Simulation summary

CdSn4Te5 (space group I4), (110) surface, 13.9 Å film
functional: GGA-PBEsol
remark: doubtful: the gap is so narrow that the bands may be crossed or inverted
calculated E_g^dir: 0.548 eV

Ta2Mo (space group I4/mmm), neutral Ta-on-Mo antisite, 27-atom cell
functional: OFR2
density of states within about 0.4 eV of the Fermi energy: 0.992 states/eV per atom

LaIr2CoAl4 (space group R-3m), point defect Rh_Ir, 1 in every 8 substituted
functional: HSE
substitution energy: -0.15 eV

Ti2V5W5 (space group P3m1)
functional: GGA-PBEsol
density of states within about 0.4 eV of the Fermi energy: 1.195 states/eV per atom

CaLa2As2(100) slab (space group P4/mbm), 8.0 Å thick
functional: HSE
remark: doubtful: it includes the strain energy of another functional's geometry
specific surface energy: 1.28 J m-2

Cu3AsS4 (space group P-43m), Ir substituting for As, 1 in 4
functional: r2SCAN+SOC
density of states within about 0.4 eV of the Fermi energy: 0.357 states/eV per atom

Ca2Ir4InGe3 (space group C222), point defect Ga_Ge (5-fold site), 1 in every 9 substituted
functional: r²SCAN
density of states within about 0.4 eV of the Fermi energy: 0.382 states/eV per atom

HfTi2NbN4 (space group Cmmm), point defect B_N (next to 2 Hf, 2 Nb and 2 Ti), 1 in every 16 substituted
functional: r²SCAN
remark: doubtful: two programs disagree under PBEsol
substitution energy: 1.98 eV

YZr3(0001) slab (space group P63/mmc), 10.4 Å thick
functional: r²SCAN
work function φ: 3.79 eV

SrYZn2Ga2(11-20) slab (space group P-3m1), 8.9 Å thick
functional: r²SCAN
⟨d_NN⟩: 2.719 Å
height difference between the highest and lowest nuclei in the film: 7.232 Å
minimum nearest-neighbour distance: 2.499 Å

Mg6AuBi2(10-10) slab (space group P-62m), 19.8 Å thick
functional: PET-OMat-S (machine-learned potential)
specific surface energy: 0.40 J m-2

tetradymite Bi2Te2S, point defect P_Te, 1 in every 14 substituted
functional: HSE06+D3(BJ)
calculated maximum gap around the Fermi energy: 0.431 eV
calculated HOMO-LUMO gap: 0.000 eV
expt.: undoped Bi2Te2S (R-3m): band gap 0.22 eV (polycrystal, from the Seebeck coefficient against temperature)